Simulation summary

Task: estimate the PET-OMAD-S (machine-learned potential) result for Sc6AlGaSi4 [C2/m].
Answer: average volume per atom 18.3 Å3/atom

Task: estimate the LDA result for BaAu2 [P6/mmm, no. 191].
Answer: average volume per atom 26.6 Å3/atom
As measured, it has a volume of 27.44 Å³/atom (diffraction).

Task: estimate the r²SCAN result for TiVMoCo [F-43m, no. 216].
Answer: average volume per atom 13.5 Å3/atom

Task: estimate the AFQMC result for CsCl-type calcium oxide.
Answer: average volume per atom 12.3 Å3/atom
When CaO (Fm-3m) is measured, the volume is 13.92 Å³/atom (298 K, diffraction).

Q: What does PET-MAD-S 1.6 (machine-learned potential) give for Cs4AuCuAs2 [C2/m, no. 12]?
A: The average volume per atom is 36.0 Å3/atom.

Task: estimate the r2SCAN+D3(BJ)-ATM result for CuHg2GaTe4 [I-4, no. 82].
Answer: average volume per atom 30.7 Å3/atom

Task: estimate the HSE06 result for TlSe-type In0.5Ga0.5Te (-1% (110) biaxial strain).
Answer: average volume per atom 30.3 Å3/atom

Q: What does r2SCAN+D3(BJ)+SOC give for NbSn2 [I4/mcm, no. 140]?
A: The average volume per atom is 22.1 Å3/atom.
Experimentally, NbSn2 (Fddd) has a volume of 22.12 Å³/atom (diffraction).

Task: estimate the r²SCAN result for CuGaSTe [I212121].
Answer: average volume per atom 22.7 Å3/atom

Task: estimate the N12 result for BiOF [R-3m].
Answer: average volume per atom 15.3 Å3/atom
Experiment gives BiOF (P4/nmm) a volume of 14.66 Å³/atom (diffraction).

Q: What does r²SCAN give for α-titanium [P6_3/mmc, no. 194] ([1-100] axis strained uniaxially by -1.6%)?
A: The average volume per atom is 17.2 Å3/atom.
Experiment gives unstrained Ti (P63/mmc) a volume of 17.64 Å³/atom (diffraction).

Q: What does LDA give for 2H-tungsten ditelluride (+1.6% (0001) biaxial strain)?
A: The average volume per atom is 24.6 Å3/atom.

Q: What does N12 give for Sc3Se2S2 [C2/m, no. 12]?
A: The average volume per atom is 20.1 Å3/atom.

Task: estimate the LDA result for AlBP2 [R3m].
Answer: average volume per atom 15.5 Å3/atom

Task: estimate the PET-OMat-S (machine-learned potential) result for MoPt4 [I4/m, no. 87].
Answer: average volume per atom 15.5 Å3/atom

Q: What does HSE06+D3(BJ) give for WVS3Te [P3m1, no. 156]?
A: The average volume per atom is 18.0 Å3/atom.